When Hg3S2Se in C2 is calculated with PET-OMAD-S+D3(BJ) (machine-learned potential), the formation energy is -0.2 eV per atom. When Y3Sc4InN8 in Pmmm is calculated with PET-OMat-S (machine-learned potential), the formation energy is -1.6 eV per atom. We ran PET-MAD-S 1.6 (machine-learned potential) on SnPbZrNbO6 in P4mm (at 5 GPa) and found that its volume is 14 Å³ per atom. We ran DFT-PBEsol on CrFeCo₄Ge₂ in #166 (on the lattice of CrFeRh4Ge2) and found that its largest spin moment on one atom is 2.924 μB. We ran DFT-PBE on MoHfP₂ in #164 (+2.4% uniaxial strain along [11-20]) and found that its density of states within about 0.2 eV of the Fermi level is 0.435 states/eV per atom, its energy relative to the unstrained cell is 4.984 meV/atom and its uniaxial stress, positive in tension is 4.145 GPa. We ran DFT (r2SCAN) on TaWN₂ in #25 (+0.75% biaxial strain in the (001) plane) and found that its longest distance from W to its first shell of neighbours is 2.227 Å and its strain normal to the (001) plane is -0.424 %. We ran DFT-PBEsol on AuAg₉In₂ in #123 (-1.2% biaxial strain in the (100) plane) and found that its lattice constant c is 12.01 Å, its density is 11.24 g/cm³, its mean distance to the nearest neighbour is 2.851 Å, its shortest distance from Au to its first shell of neighbours is 2.824 Å, its longest distance from Au to its first shell of neighbours is 2.932 Å and its strain normal to the (100) plane is 1.471 %. When NbP in I41md (-2% biaxial strain in the (001) plane) is calculated with DFT-PBEsol (remark: without LO-TO splitting), the highest zone-center phonon is 396 cm⁻¹. Measurements on unstrained NbP (I41md) find a highest zone-centre phonon of 391 cm⁻¹ (single crystal, Raman at room temperature).